Sb<sub>2</sub>SeTe<sub>2</sub> [R3m, no. 160], two-dimensional structure, layer number N = 1 by PBE+D3(BJ) => calculated direct band gap 0.894 eV; vs lab value: bulk Sb2SeTe2 (alloy, R-3m): band gap 0.42 eV (98 K, FTIR)
CuCl, film with its surfaces parallel to the (110) planes, thickness ≈ 9 Å by HSE06 => calculated direct band gap 2.747 eV
antifluorite Li<sub>2</sub>Se(1 1 1) surface [Fm-3m, no. 225], slab thickness = 3.4 Å by PBE+D3 => calculated direct band gap 3.024 eV
CuPt-ordered Ga2AsSb [R3m], (11-20) surface, 8.3 Å film by rVV10 => calculated direct band gap 0.840 eV; vs lab value: bulk GaAs0.5Sb0.5 (alloy, F-43m): band gap 0.81 eV
Mg<sub>3</sub>H<sub>2</sub>Cl<sub>4</sub>(1 0 0) surface [I4/mmm, no. 139], slab thickness = 10.9 Å by HSE06@PBE => calculated direct band gap 5.386 eV
SnGeS2Se2 [C2/m], sheet, 1 layer by HSE06@PBE => calculated direct band gap 1.059 eV
rock-salt KCl [Fm-3m] by PBE0@PBE => calculated direct band gap 7.370 eV; vs lab value: band gap 8.4 eV (rocksalt)
LiP5 [Pna21] by HSE06@PBE => calculated direct band gap 2.064 eV
W<sub>2</sub>MoS<sub>5</sub>Se [Cm, no. 8] by HSEsol => calculated direct band gap 2.119 eV
In2GaAlP4 [Cm], (010) surface, 6.0 Å film by r2SCAN => calculated direct band gap 0.939 eV
YSc<sub>2</sub>In<sub>2</sub>N<sub>5</sub>(0 1 0) surface [Immm, no. 71], slab thickness = 7.0 Å by PBE => calculated direct band gap 0.814 eV
Cd<sub>3</sub>Zn<sub>3</sub>TeS<sub>2</sub>Se<sub>3</sub> [P31m, no. 157] by r2SCAN => calculated direct band gap 1.440 eV
Al<sub>4</sub>P<sub>2</sub>AsSb(11-20) surface [R3m, no. 160], slab thickness = 10.1 Å by LDA => calculated direct band gap 0.827 eV
ScGe2SbSe5 [P3m1], sheet, 1 layer by optB88-vdW => calculated direct band gap 0.884 eV
ordered GeS<sub>0.5</sub>Te<sub>0.5</sub>(0 1 0) surface [Cm, no. 8], slab thickness = 8.0 Å by HSE06 => calculated direct band gap 1.302 eV
galena (PbS) [Fm-3m, no. 225], (1 1 0) face, slab thickness = 18.8 Å by HSE06 => calculated direct band gap 0.515 eV; vs lab value: bulk PbS (rocksalt, Fm-3m): smallest direct gap 0.41 eV (300 K, direct)
cubic RbBH<sub>4</sub>(0 0 1) surface [F-43m, no. 216], slab thickness = 13.9 Å by PBE => calculated direct band gap 5.628 eV
ordered Ga<sub>0.75</sub>Al<sub>0.25</sub>N [P3m1, no. 156] by rev-vdW-DF2 => calculated direct band gap 2.283 eV; vs lab value: Ga0.75Al0.25N (alloy, P63mc): band gap 3.95 eV (film, 106 nm, 300 K, spectroscopic ellipsometry)
Janus SnSSe [P3m1], sheet, 3 layers by HSE06@PBE => calculated direct band gap 1.685 eV
WMoTe4 [Cm] by HSE06 => calculated direct band gap 1.426 eV
AlPO<sub>4</sub>(0 0 1) surface [P2<sub>1</sub>, no. 4], slab thickness = 13.5 Å by PBE => calculated direct band gap 4.528 eV
Ti3SeS2 [Cm], (010) surface, 6.5 Å film by RPBE (remark: doubtful: the gap is so narrow that the bands may be crossed or inverted) => calculated direct band gap 0.071 eV
InAl<sub>2</sub>Sb<sub>3</sub>(1 0 0) surface [I-4m2, no. 119], slab thickness = 8.9 Å by PBEsol => calculated direct band gap 0.960 eV
ordered Si<sub>0.5</sub>Ge<sub>0.5</sub> [R-3m, no. 166] by LDA => calculated direct band gap 0.703 eV